formula, symmetry, system, functional, remark, result, experiment
h-BN, -, -, DFT-LDA, -, electron effective mass m* 0.46 m₀, -
SnSiO4, C2, "+3% biaxial strain in the (010) plane, other dimensions held", MACE-MPA-0 (machine-learned potential), -, strain energy 4.894 meV atom⁻¹; average in-plane stress (tensile positive) 1.263 GPa, -
orthorhombic ordered SrZr0.5Ti0.5O3, Amm2, -, GGA-PBEsol, -, volume 13.2 Å^3/atom, -
tetragonal GeSc2Se2Te2, I-4m2, biaxially strained by -0.8% in the (001) plane, GGA-PBEsol, -, unit-cell parameter a 5.544 Å; c-axis length 11.43 Å; theoretical density 5.444 g cm⁻³; average nearest-neighbor distance ⟨dNN⟩ 2.757 Å; minimum distance from Ge to its nearest neighbors 2.775 Å; longest Ge–neighbour distance in the first coordination sphere 2.893 Å, -
trigonal titanium niobium nitride TiNb2N3, P-3m1, -, GGA-PBE, doubtful: it includes the strain energy of another functional's geometry, enthalpy of formation -1.24 eV per atom, -
rhombohedral FePt intermetallic, R-3m, ferromagnetically ordered, GGA-PBEsol, -, calculated energy gap 0.00 eV, "FePt (P4/mmm): band gap = 0 eV (metallic, no gap)"
AgCuAl4, I422, -, MACE-MPA-0 (machine-learned potential), -, enthalpy of formation -0.02 eV per atom, -
tetragonal ordered HgSe0.8Te0.2, I-4m2, -, GGA-PBE, -, volume 31.9 Å^3/atom, -
cubic LaCrO3, -, -, GGA-PBE, not the ground state, volume 11.8 Å^3/atom, volume = 11.86 Å³/atom (diffraction)
triclinic Te4Se5, P1, biaxially strained by -0.75% in the (100) plane, GGA-PBEsol, -, volume 27.4 Å^3/atom, -
monoclinic HfIrGe2Si2, C2, at a pressure of 5 GPa, r²SCAN, -, D(E) averaged from about 0.2 eV below to about 0.2 eV above EF 0.468 states/eV per atom, -
monoclinic GeSi2O6, C2, biaxially strained by +1% in the (010) plane, GGA-PBE, -, unit-cell parameter a 8.891 Å; lattice parameter b 4.984 Å; c-axis length 5.641 Å; theoretical density 2.986 g cm⁻³; average nearest-neighbor distance ⟨dNN⟩ 1.656 Å; minimum distance from O to its nearest neighbors 1.638 Å, -
copper oxide CuO, -, isolated sheet, GGA-PBEsol, -, electron work function 4.96 eV, -
trigonal ordered Cd0.25Hg0.25Zn0.5S, P3m1, "biaxially strained by -3% in the (0001) plane, cell otherwise fixed", r²SCAN, -, electron effective mass m* 0.14 m₀, -
Sr2Cu3O4Br2, I4/mmm, -, r²SCAN, -, total magnetic moment per atom 0.09 μ_B/atom, -
cubic GeC7, P-43m, biaxially strained by +0.5% in the (001) plane, r²SCAN, -, volume 7.2 Å^3/atom, -
Mn3Co3Ga2, R-3m, -, GGA-PBE, doubtful, D(E) averaged from about 0.2 eV below to about 0.2 eV above EF 0.652 states/eV per atom; spin polarization near the Fermi level 10.05 %; maximum atom-resolved spin moment 3.120 μ_B, -
Ge2Si, Pm, -, GFN1-xTB (tight binding), -, volume 23.5 Å^3/atom, -
rhombohedral ordered AlAs0.5Sb0.5, R3m, -, PET-OMAD-S (machine-learned potential), -, enthalpy of formation -0.24 eV per atom, -
monoclinic PdPt3Ge2Si2, Pm, with the lattice vectors of PdNi3Ge2Si2, GGA-PBE, -, average nearest-neighbor distance ⟨dNN⟩ 2.408 Å; mean first-shell distance at the Pt site 2.578 Å, -
cubic KPdIn intermetallic, F-43m, at a pressure of 1.5 GPa, PBE+rVV10L, -, D(E) averaged from about 0.2 eV below to about 0.2 eV above EF 0.522 states/eV per atom, -
Mo, Im-3m, -, revPBE, -, D(E) averaged from about 0.2 eV below to about 0.2 eV above EF 0.633 states/eV per atom; mean Fermi speed 7.804 10⁵ m/s, -
tetragonal hafnium tin oxide Hf3SnO8, P-4m2, at a pressure of 12 GPa, GW (G0W0 from PBE), -, calculated minimum direct band gap 4.171 eV, -
monoclinic PbSi5Ge6, Cm, -, SevenNet-l3i5 (machine-learned potential), -, volume 23.4 Å^3/atom, -